Computed values

| Formula | Space group | Theory | Result | experimental value |
|---|---|---|---|---|
| Mg6Ti2NbPb3 | C2/m | r2SCAN | density 6.462 g/cm³; mean distance to the nearest neighbour 3.027 Å; lattice constant a 10.72 Å; lattice constant b 6.079 Å; lattice constant c 7.538 Å; β of the conventional cell 91.42 ° | - |
| BaCoCu2O4 | No. 123 | PBEsol | density 5.566 g/cm³; mean distance to the nearest neighbour 1.984 Å; lattice constant a 5.499 Å; lattice constant c 3.821 Å; mean distance from the Ba site to its 8 nearest neighbours 2.806 Å | - |
| Cs2SnCl5Br | I4mm | r2SCAN | density 3.600 g/cm³; mean distance to the nearest neighbour 2.757 Å; lattice constant a 7.523 Å; lattice constant c 10.46 Å; mean distance from the Sn site to its 6 nearest neighbours 2.484 Å | - |
| SrBa2Br5Cl | No. 8 | r2SCAN | density 4.086 g/cm³; mean distance to the nearest neighbour 3.205 Å; lattice constant a 17.71 Å; lattice constant b 5.344 Å; lattice constant c 7.570 Å; β of the conventional cell 115.3 ° | - |
| Hf3InN | No. 221 | r2SCAN | density 12.49 g/cm³; mean distance to the nearest neighbour 2.411 Å; lattice constant a 4.453 Å; mean distance from the Hf site to its 2 nearest neighbours 2.226 Å | - |
| ordered Mg0.5Cd0.5PbN2 | No. 82 | r2SCAN | density 7.851 g/cm³; mean distance to the nearest neighbour 2.143 Å; lattice constant a 5.051 Å; lattice constant c 10.07 Å; mean distance from the N site to its 4 nearest neighbours 2.186 Å | - |
| CdCN2 | No. 166 | r2SCAN | density 4.754 g/cm³; mean distance to the nearest neighbour 1.517 Å; lattice constant a 3.556 Å; lattice constant c 14.58 Å; mean distance from Cd to its 6 nearest neighbours 2.378 Å | a = 3.532, c = 14.555 Å (diffraction) |
| ThNCl | No. 166 | r2SCAN | density 6.793 g/cm³; mean distance to the nearest neighbour 2.564 Å; mean distance from Cl to its 10 nearest neighbours 3.481 Å | - |
| Cs2K2NaLi3Te4 | Fmm2 | r2SCAN | density 3.570 g/cm³; mean distance to the nearest neighbour 3.166 Å; lattice constant a 10.03 Å; lattice constant b 10.08 Å; lattice constant c 16.53 Å; mean distance from Na to its 4 nearest neighbours 3.038 Å | - |
| Pb2HgO2I2 | No. 12 | r2SCAN+rVV10 | density 8.345 g/cm³; mean distance to the nearest neighbour 2.498 Å; lattice constant a 12.11 Å; lattice constant b 4.097 Å; lattice constant c 8.618 Å; β of the conventional cell 123.0 ° | - |
| SnSeTe | No. 12 | PBEsol | density 6.576 g/cm³; mean distance to the nearest neighbour 2.847 Å; lattice constant a 13.07 Å; lattice constant b 4.063 Å; lattice constant c 7.082 Å; β of the conventional cell 119.1 ° | - |
| Ba2ZrGeO6 | No. 225 | PBEsol | density 6.797 g/cm³; mean distance to the nearest neighbour 2.133 Å; lattice constant a 8.053 Å; mean distance from the Ge site to its 6 nearest neighbours 1.934 Å | - |